{"compound": "Na2MnGe2Se6", "space_group": "I4/mcm", "method": "r2SCAN+D3", "remark": "D3 may have made this false", "lattice constant a [Å]": 7.729, "lattice constant c [Å]": 18.960, "expt.": "a = 7.772, c = 19.077 Å (153 K, diffraction)"}
{"compound": "BiO(IO3) (bismuth oxide iodate)", "space_group": "Pca21", "method": "revPBE", "lattice constant a [Å]": 5.863, "lattice constant b [Å]": 11.578, "lattice constant c [Å]": 5.927, "expt.": "a = 5.658, b = 11.039, c = 5.748 Å (296 K, diffraction, on the paper's own axes)"}
{"compound": "CaMgSi (calcium magnesium silicide)", "space_group": "Pnma", "method": "optB88-vdW", "lattice constant a [Å]": 7.434, "lattice constant b [Å]": 4.410, "lattice constant c [Å]": 8.271, "expt.": "a = 7.476, b = 4.426, c = 8.301 Å (powder XRD, on the paper's own axes)"}
{"compound": "Cs3Cu2I5", "space_group": "Pnma", "method": "r2SCAN", "lattice constant a [Å]": 10.297, "lattice constant b [Å]": 11.751, "lattice constant c [Å]": 14.427, "expt.": "a = 10.174, b = 11.653, c = 14.362 Å (diffraction, on the paper's own axes)"}